| crystal | symmetry | system | theory | remark | result | observed |
|---|---|---|---|---|---|---|
| intermetallic Ni5AgIn6 | Pmmm | shear strain of +4.5% between the [100] and [010] directions | r2SCAN | - | density of states within about 0.4 eV of the Fermi level 0.500 states/eV per atom | - |
| Tl2SiF6 | Fm-3m | (111) in-plane biaxial strain of -3% | LDA | - | mean electronic relative permittivity 2.728; long-wavelength refractive index (mean over directions) 1.652; birefringence (extraordinary less ordinary index) -0.005 | unstrained Tl2SiF6 (Fm-3m): refractive index = 1.546 (powder, at 589 nm, grain immersion in white light) |
| lanthanum lutetium oxide LaLuO3 | P3m1 | (0001) in-plane biaxial strain of +1% | PBE | - | energy relative to the unstrained cell 1.977 meV/atom; mean in-plane stress, positive in tension 2.274 GPa | - |
| Ga3AlP2As2 | Pm | -1.6% biaxial strain in the (001) plane | PBE | - | lattice constant a 5.524 Å; lattice constant b 3.913 Å; lattice constant c 8.032 Å; density 4.285 g/cm³; mean distance to the nearest neighbour 2.391 Å; shortest distance from P to its first shell of neighbours 2.374 Å | - |
| delta-WN | - | - | r2SCAN | - | density of states within about 0.2 eV of the Fermi level 0.485 states/eV per atom; mean Fermi velocity 7.383 10⁵ m/s | - |
| AlBN2 | Cm | +1.6% biaxial (100) strain at constant perpendicular cell length | PBE | - | computed band gap 2.8 eV | - |
| yttrium gallium aluminum nitride YGaAl4N6 | P3m1 | - | PBE | - | computed band gap 2.4 eV | - |
| WSbO5 | Pnma | - | PBE | - | volume 18 Å³/atom | - |
| niobium nickel silicide NbNiSi | F-43m | - | PBE | - | formation energy -0.4 eV/atom | - |
| intermetallic ZrTa2 | Fmmm | - | PET-OMAD-S (machine-learned potential) | - | bulk modulus 135 GPa | - |
| zirconium niobium oxide ZrNbO4 | R-3m | - | PBE | - | computed band gap 0.0 eV | - |
| ordered Sn0.4Si0.6C | R3m | fixed Ge2Si3C5 cell | rev-vdW-DF2 | - | mean distance to the nearest neighbour 1.831 Å; mean distance from the Sn site to its first shell of neighbours 2.075 Å | - |
| CdTiO3 | R3c | - | PBEsol | - | shear modulus (Hill average) 64.00 GPa; Young's modulus (Hill average) 167.9 GPa; elastic constant C11 297.6 GPa; elastic constant C12 147.5 GPa; elastic constant C13 87.65 GPa | CdTiO3 (perovskite, Pnma): shear modulus = 98 GPa (isotropic aggregate) |
| HfMo5CN5 | P3m1 | (0001) in-plane biaxial strain of -1.5% | PBE | - | density of states within about 0.4 eV of the Fermi level 0.405 states/eV per atom; energy relative to the unstrained cell 9.601 meV/atom; mean in-plane stress, positive in tension -9.912 GPa | - |
| ordered SrZr0.5Hf0.5O3 | P4mm | - | r²SCAN+rVV10 | - | computed smallest direct gap 4.316 eV | - |
| FeGeSi | Fmmm | - | MACE-MPA-0 (machine-learned potential) | - | bulk modulus 107 GPa | - |
| lutetium yttrium tantalum oxide LuYTa2O8 | P2 | - | PBEsol | - | formation energy -3.4 eV/atom | - |
| w-BN | P6_3mc | - | GW (G₀W₀@PBEsol) | - | computed smallest direct gap 10.14 eV | BN (hexagonal (layered), P63/mmc): smallest direct gap = 6.42 eV (film, 300 K, photocurrent excitation spectroscopy) |
| intermetallic NaPb3 | P4/mmm | (110) in-plane biaxial strain of -0.75% | r2SCAN | - | volume 29 Å³/atom | unstrained NaPb3 (Pm-3m): volume = 28.93 Å³/atom (diffraction) |
| intermetallic Sr5Ag4Al | P4/mmm | - | PBEsol | doubtful | lattice constant c 19.63 Å | - |
| intermetallic RbSrBi | Imm2 | - | PET-MAD-S 1.6 (machine-learned potential) | - | lowest optical phonon at the zone centre (negative if imaginary) 30.50 cm⁻¹ | - |
| Mg2TlInI8 | Cmmm | - | SevenNet-0 (machine-learned potential) | - | volume 42 Å³/atom | - |
| tungsten titanium oxide WTiO4 | Cmmm | - | PET-OMat-S (machine-learned potential) | doubtful: it relaxed to a cell whose proportions differ from the given one's by over 8%; without LO-TO splitting | highest zone-center phonon frequency 737 cm-1 | - |
| tin carbide SnC | P6_3mc | -2.4% axial strain in the [1-100] direction | HSE06@PBE | - | computed band gap 1.6 eV | - |